Simulation summary

* Pd₃Cu (Pmm2): HSEsol+SOC D(E) averaged from about 0.2 eV below to about 0.2 eV above E_F 0.657 states/eV per atom, ⟨v_F⟩ 4.184 10⁵ m/s
* Na₂AuH₅ (I4mm): PBEsol+SOC electron band mass 0.45 m_e
* Ag₂InGaTe₄ (I4̄), at 2 GPa: HSE06 hybrid DFT calculated energy band gap 1.22 eV [lab value: AgGa0.5In0.5Te2 (alloy, I-42d): band gap = 1.14 eV (film, optical absorption)]
* CdZn4S2Te3 (R3m): DFT (PBEsol) (remark: without LO-TO splitting) highest optical phonon frequency at Γ 319 cm^-1
* Al₅As₄Sb (I4̄): MGGAC harmonic mean of the directional hole effective masses 0.328 m_e
* Ga₄SSe₃Te₂ (R3m): r2SCAN meta-GGA (remark: doubtful: it includes the strain energy of another functional's geometry) E_form -0.40 eV per atom
* Ti₂TaSn (Fm3̄m): PBEsol+DMFT largest persistent d-electron local moment in the paramagnet 0.117 μ_B, maximum short-time (τ = 0) d-shell moment 1.646 μ_B, quasiparticle mass enhancement 1/Z 1.138
* SrHfO₃ (Cmcm), on the lattice of SrPtO3: DFT (PBEsol) (remark: without LO-TO splitting) highest optical phonon frequency at Γ 825 cm^-1
* InAl₃P₄ (Pmm2): rev-vdW-DF2 volume per atom 21.9 A^3/atom
* CoNi₃Cu₂ (P3m1): HSEsol D(E) averaged from about 0.2 eV below to about 0.2 eV above E_F 0.354 states/eV per atom, spin polarization near the Fermi level -40.34 %, maximum local spin moment 2.135 μ_B
* TiTaRuAl (Pmmm): HSE06 hybrid DFT E_form -0.44 eV per atom
* BaInGa₃ (I4̄m2), +3% biaxial strain in the (001) plane, other dimensions held: HSE06 hybrid DFT D(E) averaged from about 0.2 eV below to about 0.2 eV above E_F 0.251 states/eV per atom, strain energy per atom 13.16 meV/atom, avg. in-plane stress (+ = tension) 2.752 GPa